DFT results

Crystal	Space group	System	Method	Remark	Result	measured
tungsten molybdenum silicide (WMoSi4)	-	film, in (010) orientation,, ~8 Å thick ({001} of the parent tetragonal lattice), outermost Si replaced by Ge	LDA (VWN)	doubtful	electronic density of states near the Fermi level (within about 0.2 eV) 0.552 states/eV per atom	-
ZrTiN2	C2/m	(010) surface, 9.3 Å film	SevenNet-l3i5 (machine-learned potential)	-	surface energy 2.14 J/m²	-
GaAlAsSb	R3m	(11-20) surface, 6.3 Å film	DFT-PBE	-	EA 4.79 eV	-
intermetallic TlPb	-	film, in (11-20) orientation,, film thickness ~10 Å, {110}-oriented with respect to the parent cubic axes	DFT-PBEsol	-	theoretical energy gap 0.00 eV	-
hafnium carbide(0001) surface	#194	11.6 Å thick film	DFT-PBEsol	doubtful: it includes the strain energy of another functional's geometry	surface energy 1.91 J/m²	HfC (phase not stated): mean surface energy = 2.13 J/m² (1723 K, multiphase equilibrium)
orthorhombic nickel monosilicide(001) surface	#62	8.4 Å thick film	WC	-	work function 4.34 eV	NiSi (Pnma): work function = 4.82 eV
zinc-blende AlAs	F-43m	(110) surface, 18.1 Å film	HSE06@PBE	-	EA 4.18 eV	AlAs (F-43m): electron affinity = 3.5 eV (approximate value)
CoCu	P63/mmc	-	MEAM (force field)	-	bulk modulus B 197 GPa	-
chalcopyrite magnesium germanium arsenide	-	-	DFT (r2SCAN)	-	theoretical smallest valence-to-conduction band gap at the same k-point 1.193 eV	-
h-BN-type magnesium oxide(10-10) surface	-	15.2 Å thick film	hybrid DFT (HSE06)	-	EA 1.86 eV	MgO (Fm-3m): electron affinity = 1 eV
beryllium cadmium tin phosphide (BeCdSn2P4)	#82	-	DFT-PBE	-	hole effective mass (harmonic mean over directions) 0.169 m₀; G_VRH 37.67 GPa; VRH-averaged elastic modulus E 94.69 GPa; highest Γ-point phonon frequency of the simulation cell 512.9 cm⁻¹; mixing enthalpy with respect to I-42d CdSnP2 and I-42d BeSnP2 25.75 meV atom⁻¹; ν_VRH 0.257	-
zirconium nitride(10-10) surface	#194	11.1 Å thick film	rev-vdW-DF2	-	electronic density of states near the Fermi level (within about 0.2 eV) 0.394 states/eV per atom	-
B3 calcium sulfide	-	selenium at the sulfur position (SeS), sublattice concentration 1/16	PBE+D3(BJ)	doubtful: it includes the strain energy of another functional's geometry	energy of substitution 0.53 eV	-
STO	#160	-	rigid-ion Morse (force field)	doubtful	atomic volume 12.1 A^3/atom	SrTiO3 (Pm-3m): volume = 11.85 Å³/atom (diffraction)
tungsten iridium oxide (WIrO4)	#14	-	DFT (LDA)	-	theoretical energy gap 0.00 eV	-
Se2Te3Zn5	#8	neutral tellurium antisite on the selenium site (TeSe) (site 1 of 2), relative to the pure elements, supercell of 30 atoms	SevenNet-0+D3(BJ) (machine-learned potential)	-	energy of formation 0.52 eV	-
rock-salt ZnO	Fm-3m	-	DFT-PBEsol	-	static dielectric constant ε_0 25.4	ZnO (P63mc): static permittivity = 9.26
hafnium germanate	#65	nitrogen at the oxygen position (NO) (next to 1 Ge and 2 Hf), x_N = 12.5%	AM05	-	net spin magnetic moment per cell 1 μB; maximum local spin moment 0.499 μB	-
zirconium titanium niobium nitride (ZrTiNbN3)	#44	(010)-oriented surface, 4.4 Å thick film	DFT (r2SCAN)	-	electronic density of states near the Fermi level (within about 0.2 eV) 0.444 states/eV per atom	-
C2SiZr(11-20) surface	#160	5.0 Å thick film	DFT-PBE	-	work function 3.57 eV	-
Hf5NbC6	P-3m1	neutral C vacancy (site 1 of 3), 48-atom cell	r²SCAN+rVV10	-	electronic density of states near the Fermi level (within about 0.4 eV) 0.214 states/eV per atom	-
rutile-type ruthenium(IV) oxide	-	neutral oxygen self-interstitial (O_i), 24-atom host supercell	DFT (r2SCAN)	-	displacement d_max of the most displaced host atom 0.680 Å	-
cubic strontium fluoride(311) surface	-	10.6 Å thick film	DFT (LDA)	-	ionization energy 7.25 eV	SrF2 (Fm-3m): ionisation energy = 10.96 eV (printed as work function, counted from valence band top)
CO2	Ima2	P substituting for O (site 2 of 3), 6.25% P	DFT (LDA)	-	net spin magnetic moment per cell 1 μB; maximum local spin moment 0.722 μB	-
Cl4HfN4Ti3	#35	atomically thin sheet, layer number N = 1	PET-OMAD-S+D3(BJ) (machine-learned potential)	-	cleaving energy 0.39 J/m²	-
moissanite-6H (silicon carbide)	-	aluminum at the silicon position (AlSi) (site 3 of 3), sublattice concentration 1/24	DFT-PBE	-	a 3.099 Å; length of lattice vector c 15.25 Å; mean dopant-site bond length (CN = 4) 1.987 Å; atomic volume change ΔΩ/Ω_0 0.677 %	-
gallium aluminum antimonide (GaAl4Sb5)	#160	(11-20)-oriented surface, 6.5 Å thick film	MACE-MPA-0+D3(BJ) (machine-learned potential)	-	surface energy 0.69 J/m²	-
CN4Nb3Ti2	#71	-	SevenNet-0 (machine-learned potential)	-	atomic volume 10.5 A^3/atom	-
HfS2Te2W	#156	antimony at the tellurium position (SbTe) (next to 3 W), sublattice concentration 1/8	PET-OMAD-S (machine-learned potential)	doubtful: it includes the strain energy of another functional's geometry	energy of substitution 0.66 eV	-
potassium tetrafluoroaurate	#140	oxygen at the fluorine position (OF), sublattice concentration 1/16	HSE06@PBE	doubtful	theoretical maximum bandgap in the neighbourhood of the Fermi energy 2.888 eV	-
intermetallic RuAg2(111) surface	#225	7.2 Å thick film	DFT-PBE	-	DOS at the Fermi level 0.841 states/eV per atom; DOS spin polarization near E_F -71.96 %; maximum local spin moment 1.779 μB	-
TaNbO5	Pmn21	(100) surface, 3.9 Å film	DFT-PBE	-	surface energy 0.52 J/m²	-